Computed values

According to HISS, P substituting for S (site 4 of 7) in NbW3S7Te (space group P3m1) (1 in 21) has a density of states within about 0.4 eV of the Fermi level of 0.264 states/eV per atom.
At the DFT-LDA level, the neutral point defect Taᵢ in orthorhombic TaW₃S₄Se₄ (space group No. 44) (24-atom cell) shows a density of states within about 0.4 eV of the Fermi level of 0.288 states/eV per atom.
According to HSE06 hybrid DFT, ScCu2Ag3 (space group Imm2) has a density of states within about 0.4 eV of the Fermi level of 0.434 states/eV per atom.
At the r2SCAN meta-GGA level, the point defect Cu_Co in tetragonal BaCo₂P₄ (space group No. 139) (1 in 8) shows a density of states within about 0.4 eV of the Fermi level of 0.547 states/eV per atom.
According to HSE12, the point defect Ge_In in tetragonal BaMgPt₂In (space group No. 119) (1 in 5) has a density of states within about 0.4 eV of the Fermi level of 0.382 states/eV per atom.
According to HISS, rhombohedral Pt₄Cu₃ (space group No. 146) has a density of states within about 0.4 eV of the Fermi level of 0.437 states/eV per atom.
At the rVV10 level, I substituting for Te in 1T-HfTe2 (space group P-3m1) (1 in 18) shows a density of states within about 0.4 eV of the Fermi level of 0.317 states/eV per atom.
According to DFT-LDA, the neutral point defect Oᵢ in tetragonal Ba₂TiRuO₆ (space group No. 123) (30-atom cell) has a density of states within about 0.4 eV of the Fermi level of 0.379 states/eV per atom, a net spin moment of the cell of 0.003 μB and a largest spin moment on one atom of 0.002 μB.
At the DFT (PBEsol) level, rhombohedral Cs₄AsI (space group No. 166) shows a density of states within about 0.4 eV of the Fermi level of 0.592 states/eV per atom.
According to HSE06 hybrid DFT, Mg4MnNi7 (space group C2221) (middle pair) has a density of states within about 0.4 eV of the Fermi level of 0.308 states/eV per atom and a largest spin moment on one atom of 3.909 μB.
According to DFT (PBEsol), Ti substituting for Nb (site 3 of 3) in TaNb5Mo6 (space group C2/m) (1 in 10) has a density of states within about 0.4 eV of the Fermi level of 0.769 states/eV per atom.
According to r2SCAN+SOC, the neutral point defect V_Sn in tetragonal Ti₂TaSn (space group No. 131) (32-atom cell) has a density of states within about 0.4 eV of the Fermi level of 1.349 states/eV per atom.
According to vdW-DF3-opt1, the neutral point defect V_Pt (site 3 of 4) in tetragonal Pt₉Cu₂In (space group No. 123) (24-atom cell) has a density of states within about 0.4 eV of the Fermi level of 0.881 states/eV per atom.
According to HISS, the point defect Pb_Al in tetragonal Cu₂ZnAlSe₄ (space group No. 121) (1 in 4) has a density of states within about 0.4 eV of the Fermi level of 0.355 states/eV per atom.
At the DFT (PBEsol) level, S substituting for N (site 2 of 5) in Ga2Al4N5As (space group Cm) (1 in 10) shows a density of states within about 0.4 eV of the Fermi level of 0.121 states/eV per atom.
At the DFT-LDA level, the point defect Ag_Mg in tetragonal MgSc₃Ru₂ (space group No. 123) (25% Ag) shows a density of states within about 0.4 eV of the Fermi level of 0.563 states/eV per atom.
At the rev-vdW-DF2 level, the neutral point defect V_Pt in hexagonal BaPtZn (space group No. 194) (24-atom cell) shows a density of states within about 0.4 eV of the Fermi level of 0.467 states/eV per atom.
At the HSE06 hybrid DFT level, Al substituting for Ga in Zr6AuGa (space group Pm-3) (1 in 4) shows a density of states within about 0.4 eV of the Fermi level of 0.700 states/eV per atom.
According to HSE06 hybrid DFT, monoclinic HfNb₃C₂N₂ (space group No. 8) has a density of states within about 0.4 eV of the Fermi level of 0.293 states/eV per atom.
According to DFT (PBEsol), the point defect Ta_W in tetragonal WFe₂Ni (space group No. 119) (1 in 8) has a density of states within about 0.4 eV of the Fermi level of 0.939 states/eV per atom, a spin polarisation near the Fermi level of -12.34 %, a net spin moment of the cell of 21.36 μB and a largest spin moment on one atom of 1.782 μB.
According to r2SCAN meta-GGA, the point defect Os_Ru in tetragonal Zr₂RuZn (space group No. 123) (1 in 8) has a density of states within about 0.4 eV of the Fermi level of 0.479 states/eV per atom.
According to HSE06 hybrid DFT, the neutral point defect Bᵢ in tetragonal Pt₆AuSn (space group No. 123) (32-atom cell) has a density of states within about 0.4 eV of the Fermi level of 0.635 states/eV per atom.
According to r2SCAN+SOC, the neutral point defect Ru_Ta in tetragonal TiTaRu₆ (space group No. 123) (32-atom cell) has a density of states within about 0.4 eV of the Fermi level of 1.084 states/eV per atom.
According to r2SCAN meta-GGA, spinel MgV2O4 (space group Fd-3m) (remark: not the ground state) has a density of states within about 0.4 eV of the Fermi level of 0.512 states/eV per atom, a spin polarisation near the Fermi level of 99.58 % and a largest spin moment on one atom of 1.850 μB. In experiments on it, the ordered moment is 0.47 μB (for V, the component along c, at a low temperature, by neutron diffraction, on a single crystal).
According to r2SCAN meta-GGA, the point defect As_Cr in cubic Cr (space group No. 229) (1 in 32) has a density of states within about 0.4 eV of the Fermi level of 0.652 states/eV per atom.
At the SOGGA11 level, a neutral Al interstitial in Sr2In2Al (space group C2/m) (30-atom cell) shows a density of states within about 0.4 eV of the Fermi level of 0.457 states/eV per atom.
According to HISS, monoclinic FeTi₂Si₂ (space group No. 12) (remark: doubtful: the average over energy may be far from the value at the Fermi level itself, and can even change the other way) has a density of states within about 0.4 eV of the Fermi level of 0.294 states/eV per atom.
At the DFT (PBEsol) level, the point defect In_Ge in tetragonal Mg₂Co₂Ge (space group No. 127) (12.5% In) shows a density of states within about 0.4 eV of the Fermi level of 0.639 states/eV per atom, a net spin moment of the cell of 0.001 μB and a largest spin moment on one atom of 0.000 μB.
At the r2SCAN+SOC level, trigonal BaMgZn₂Al₂ (space group No. 164) shows a density of states within about 0.4 eV of the Fermi level of 0.435 states/eV per atom.
At the v2-sregTM level, the neutral point defect V_Ta in orthorhombic TaNbFe₂B₂ (space group No. 38) (30-atom cell) shows a density of states within about 0.4 eV of the Fermi level of 0.455 states/eV per atom, a spin polarisation near the Fermi level of -12.86 %, a net spin moment of the cell of 21.24 μB and a largest spin moment on one atom of 2.472 μB.
According to HSE06 hybrid DFT, the neutral point defect V_Fe in trigonal Sr₃Fe₂SnO₉ (space group No. 147) (45-atom cell) has a density of states within about 0.4 eV of the Fermi level of 0.074 states/eV per atom, a spin polarisation near the Fermi level of 85.54 %, a net spin moment of the cell of 16 μB and a largest spin moment on one atom of 3.352 μB.
According to r2SCAN+SOC, a neutral Zr vacancy (14-fold site) in Zr3Pd5 (space group P4/mmm) (32-atom cell) has a density of states within about 0.4 eV of the Fermi level of 0.566 states/eV per atom.